DFT results

Within DFT (r2SCAN), Y<sub>2</sub>ZrMoO<sub>8</sub> (I-4) is found to have an E<sub>form</sub> of -3.33 eV atom⁻¹.
NaC<sub>2</sub>H<sub>3</sub>N<sub>4</sub>·2H<sub>2</sub>O (Pnma) was studied in r2SCAN+rVV10, where its E<sub>form</sub> equals -0.51 eV atom⁻¹.
zinc-blende boron monophosphide was studied in r2SCAN+U+rVV10, where its E<sub>form</sub> equals -0.49 eV atom⁻¹. When BP (F-43m) is measured, the formation enthalpy is -0.598 eV per atom (give or take 0.024, from β-rhombohedral boron and white phosphorus, at 298 K, by fluorine combustion calorimetry).
YNi<sub>2</sub>Ga (Pmma) was studied in DFT (r2SCAN), where its E<sub>form</sub> equals -0.55 eV atom⁻¹.
Within DFT (r2SCAN), Zr<sub>2</sub>B (R-3m) is found to have an E<sub>form</sub> of -0.37 eV atom⁻¹.
Within DFT (r2SCAN), Mn<sub>3</sub>N (P6<sub>3</sub>22) is found to have an E<sub>form</sub> of -0.33 eV atom⁻¹. Measurements on Mn3N (phase not stated) find a formation enthalpy of -0.338 eV/atom (298 K).
GdHg<sub>3</sub> (P6<sub>3</sub>/mmc) was studied in DFT-PBEsol, where its E<sub>form</sub> equals -0.48 eV atom⁻¹.
In2V2O7 (Fd-3m) was studied in hybrid DFT (HSE06), where its E<sub>form</sub> equals -2.07 eV atom⁻¹.
YPaO<sub>4</sub> (I4<sub>1</sub>/amd) was studied in DFT (r2SCAN), where its E<sub>form</sub> equals -4.02 eV atom⁻¹.
Bi<sub>2</sub>O<sub>5</sub> (C2/c) was studied in DFT (r2SCAN), where its E<sub>form</sub> equals -0.73 eV atom⁻¹.
Within r2SCAN+D4, C<sub>4</sub>HN<sub>5</sub> (P2<sub>1</sub>/c) is found to have an E<sub>form</sub> of 0.39 eV atom⁻¹.
Within DFT (r2SCAN), NaTl<sub>2</sub>ScF<sub>6</sub> (Fm-3m) is found to have an E<sub>form</sub> of -3.12 eV atom⁻¹.
Zr<sub>2</sub>Mn<sub>12</sub>GaSn<sub>11</sub> (P-6m2) was studied in DFT (r2SCAN), where its E<sub>form</sub> equals -0.15 eV atom⁻¹.
Cu<sub>6</sub>CrO<sub>8</sub> (Fm-3m) was studied in hybrid DFT (HSE06), where its E<sub>form</sub> equals -0.85 eV atom⁻¹.
Within DFT (r2SCAN), CaNi<sub>3</sub>Ga<sub>2</sub> (P6<sub>3</sub>/mmc) is found to have an E<sub>form</sub> of -0.38 eV atom⁻¹.
Within r2SCAN+rVV10, Na<sub>4</sub>Ba<sub>3</sub>P<sub>4</sub> (Immm) is found to have an E<sub>form</sub> of -0.91 eV atom⁻¹.
NaScTiO4 (Pmc21) was studied in DFT (r2SCAN), where its E<sub>form</sub> equals -3.24 eV atom⁻¹.
orthorhombic PdSn was studied in DFT (r2SCAN), where its E<sub>form</sub> equals -0.50 eV atom⁻¹.
Cs3Ag3Sb2 (R-3m) was studied in r2SCAN+rVV10, where its E<sub>form</sub> equals -0.42 eV atom⁻¹.
Nb2MnCo3 (P63/mmc) was studied in DFT (r2SCAN), where its E<sub>form</sub> equals -0.08 eV atom⁻¹.
Within r2SCAN+U, MoP2O7 (C2) is found to have an E<sub>form</sub> of -2.33 eV atom⁻¹.
Within DFT (r2SCAN), Ti<sub>2</sub>SnN (P6<sub>3</sub>/mmc) is found to have an E<sub>form</sub> of -1.16 eV atom⁻¹.
Sc2Se2S (Fddd) was studied in DFT (r2SCAN), where its E<sub>form</sub> equals -2.04 eV atom⁻¹.
Mn<sub>2</sub>VGe (Fm-3m) was studied in DFT (r2SCAN), where its E<sub>form</sub> equals -0.25 eV atom⁻¹.